Relaxed structures from a DFT study of Ce on Mg's site in MgO (Fm-3m)

They can include metastable forms and reference structures, such as a clean host or a free molecule. Learned potentials proposed many of the starting structures, and made any amorphous part.

A periodic cell (CeMg38O39, charge -2, net moment 2 μB), relaxed in DD-RSH-CAM:
78
Lattice="-6.306 4.204 6.306 -6.306 -6.306 4.204 6.306 4.204 6.306" pbc="T T T"
O -2.028 -2.028 2.086
Mg -2.072 0.021 2.09
O 0.1 0.001 2.337
Mg -4.167 -4.191 4.084
O -4.195 -2.073 4.169
Mg -2.108 -2.096 4.18
Mg -4.179 -0.005 4.199
O -2.093 -0.004 4.205
O -4.164 2.043 4.173
Mg -2.097 2.091 4.212
O -0.003 2.123 4.215
Mg 2.086 2.096 4.196
Mg 0.01 -0.002 4.262
O -2.184 -2.115 6.215
O 2.071 2.133 6.25
Mg -6.313 -4.168 6.33
O -4.208 -4.199 6.305
O -6.306 -2.063 6.34
Mg -4.221 -2.118 6.258
Mg -6.286 -0.05 6.307
O -4.175 -0.022 6.305
Mg -2.091 -0.031 6.309
O 0.012 -0.012 6.29
O -6.289 1.873 6.301
O -2.043 2.037 6.302
Mg -4.154 2.065 6.302
Mg 0.009 2.084 6.299
Mg -2.036 4.184 6.333
O 0.001 4.195 6.296
O -3.895 4.025 6.609
Mg -2.224 -2.13 8.338
O -8.388 -2.11 8.405
Mg -6.315 -2.101 8.4
O -4.26 -2.096 8.357
Mg -8.359 0.022 8.378
O -6.299 -0.016 8.438
Mg -4.206 -0.007 8.408
O -2.109 0.001 8.402
Mg 0.088 0.009 8.374
Mg -6.28 2.09 8.438
Mg -2.092 2.09 8.409
O 0.011 2.118 8.377
Mg 2.135 2.161 8.366
Mg 0.013 4.193 8.409
O 2.105 4.199 8.399
O -4.2 2.036 8.463
Mg -4.133 4.189 8.512
O -2.02 4.194 8.482
O -2.335 -2.104 10.415
Mg -4.262 -2.099 10.484
O -8.379 0.005 10.495
Mg -6.306 -0.007 10.512
O -4.225 0.005 10.516
Mg -2.137 0.036 10.516
O -6.308 2.076 10.532
Mg -4.207 2.094 10.526
O -2.147 2.135 10.51
Mg -0.005 2.167 10.49
Mg -2.088 4.196 10.527
O 0.029 4.183 10.492
O -2.166 6.238 10.504
Mg 0.005 6.265 10.471
O -0.14 0.292 10.643
O -4.184 4.193 10.557
O -6.296 -0.066 12.56
Mg -8.416 -0.011 12.602
Mg -4.205 -0.015 12.615
O -2.127 0 12.64
Mg -6.334 2.065 12.559
O -4.2 2.083 12.605
Mg -2.101 2.099 12.605
Mg -4.167 4.214 12.598
O -2.062 4.174 12.58
Mg -2.128 6.281 12.594
O -6.641 1.897 14.41
O -3.986 4.446 14.538
Mg -4.183 2.124 14.703
Ce -6.235 2.147 16.738

A periodic cell (CeMg38O39, net moment 2 μB), relaxed in DD-RSH-CAM with forces of up to 0.15 eV/Å left:
78
Lattice="-6.306 4.204 6.306 -6.306 -6.306 4.204 6.306 4.204 6.306" pbc="T T T"
O -2.099 -2.097 2.097
Mg -2.18 0.004 2.173
O 0.001 0.006 2.258
Mg -4.123 -4.131 4.194
O -4.187 -2.087 4.192
Mg -2.095 -2.09 4.207
Mg -4.209 -0.01 4.213
O -2.117 0.006 4.217
Mg 0.001 0.013 4.239
O -4.205 2.1 4.207
Mg -2.091 2.103 4.207
O 0.002 2.127 4.211
Mg 2.095 2.102 4.207
O -4.205 -4.206 6.294
O -6.304 -2.084 6.307
Mg -4.208 -2.096 6.288
O -2.116 -2.111 6.285
Mg -6.305 -0.041 6.316
O -4.187 -0.018 6.309
Mg -2.095 -0.015 6.293
O 0.001 0.005 6.283
O -6.305 1.942 6.307
Mg -4.123 2.025 6.308
O -2.079 2.083 6.305
Mg 0.001 2.107 6.286
O 2.081 2.083 6.305
Ce -6.303 4.204 6.307
O 4.043 4.201 6.301
Mg -6.305 -4.126 6.372
Mg -2.181 -2.11 8.328
Mg 0.001 0.071 8.323
O -8.385 -2.107 8.385
Mg -6.305 -2.088 8.41
O -4.225 -2.107 8.386
Mg -8.399 -0.01 8.406
O -6.305 -0.013 8.428
Mg -4.212 -0.01 8.406
O -2.099 -0.01 8.404
O -4.206 2.107 8.403
Mg -2.092 2.108 8.401
O 0.001 2.113 8.378
Mg 2.094 2.107 8.401
O -2.079 4.205 8.421
Mg 0.001 4.188 8.397
O 2.082 4.204 8.421
Mg -6.306 2.03 8.484
Mg -4.123 4.208 8.479
Mg 0.002 6.223 10.434
O -10.348 -2.104 10.505
Mg -8.362 -2.104 10.505
O -6.306 -2.104 10.506
Mg -4.249 -2.104 10.505
O -8.386 0.016 10.502
Mg -6.305 -0.008 10.521
O -4.225 0.016 10.502
Mg -2.181 0.074 10.499
O 0 0.155 10.499
O -6.305 2.094 10.524
Mg -4.209 2.114 10.513
O -2.117 2.117 10.498
Mg 0.001 2.137 10.491
O -4.187 4.21 10.523
Mg -2.095 4.194 10.519
O 0.001 4.181 10.5
O -2.098 6.305 10.513
Mg -8.398 -0.004 12.6
O -6.305 -0.027 12.596
Mg -4.211 -0.005 12.6
O -2.098 -0.003 12.6
Mg -6.305 2.085 12.567
O -4.186 2.093 12.591
Mg -2.094 2.107 12.594
Mg -4.209 4.189 12.6
O -2.116 4.184 12.615
Mg -2.182 6.228 12.614
O -6.305 2.092 14.549
Mg -4.122 2.093 14.635
O -4.206 4.194 14.71

A periodic cell (CeMg38O39, charge -2, net moment 2 μB), relaxed in DD-RSH-CAM with forces of up to 0.29 eV/Å left:
78
Lattice="-6.306 4.204 6.306 -6.306 -6.306 4.204 6.306 4.204 6.306" pbc="T T T"
O -2.121 -2.109 2.105
Mg -2.131 0.006 2.134
O 0.004 -0.141 2.367
Mg -4.18 -4.173 4.2
O -4.182 -2.074 4.194
Mg -2.106 -2.096 4.199
Mg -4.202 0.002 4.21
O -2.122 0.003 4.223
O -4.189 2.085 4.188
Mg -2.094 2.102 4.202
O 0.001 2.119 4.197
Mg 2.096 2.101 4.2
Mg 0.001 0 4.258
Mg -6.305 -4.215 6.283
O -4.191 -4.191 6.312
O -6.306 -2.106 6.299
Mg -4.202 -2.108 6.291
O -2.123 -2.109 6.277
Mg -6.305 -0.077 6.33
O -4.182 -0.031 6.306
Mg -2.106 -0.009 6.303
O 0.001 0.043 6.261
Mg -4.183 2.068 6.302
O -2.079 2.078 6.298
Mg 0.001 2.107 6.287
O 2.081 2.078 6.297
Ce -6.299 4.193 6.304
O -3.948 4.204 6.306
O -6.306 1.819 6.453
Mg 0.001 0.065 8.337
O 0.001 2.153 8.349
O -8.383 -2.107 8.381
Mg -6.305 -2.112 8.392
O -4.227 -2.108 8.38
Mg -2.129 -2.113 8.368
Mg -8.405 -0.01 8.408
Mg -4.205 -0.011 8.408
O -2.121 0.005 8.398
O -4.182 2.092 8.411
Mg -2.099 2.109 8.399
Mg 2.102 2.108 8.399
Mg -4.175 4.21 8.438
O -2.076 4.205 8.428
Mg 0.001 4.211 8.416
O 2.079 4.206 8.427
O -6.305 -0.055 8.459
Mg -6.305 2.036 8.468
O 0.002 0.276 10.356
Mg -8.341 -2.104 10.506
O -6.305 -2.104 10.506
Mg -4.27 -2.104 10.505
O -2.357 -2.104 10.505
O -8.383 0.022 10.51
Mg -6.305 -0.008 10.52
O -4.225 0.021 10.51
Mg -2.123 0.032 10.507
O -6.305 2.057 10.543
Mg -4.198 2.108 10.505
O -2.121 2.129 10.501
Mg 0.001 2.174 10.478
O -4.181 4.207 10.529
Mg -2.102 4.205 10.516
O 0.001 4.204 10.509
O -2.116 6.287 10.493
Mg 0 6.314 10.526
Mg -6.305 2.1 12.546
Mg -8.4 -0.003 12.606
O -6.305 -0.019 12.61
Mg -4.211 -0.003 12.607
O -2.114 0.012 12.619
O -4.181 2.095 12.584
Mg -2.102 2.096 12.597
Mg -4.198 4.195 12.608
O -2.122 4.172 12.613
Mg -2.121 6.27 12.607
O -6.307 2.247 14.436
Mg -4.175 2.092 14.675
O -4.183 4.208 14.702
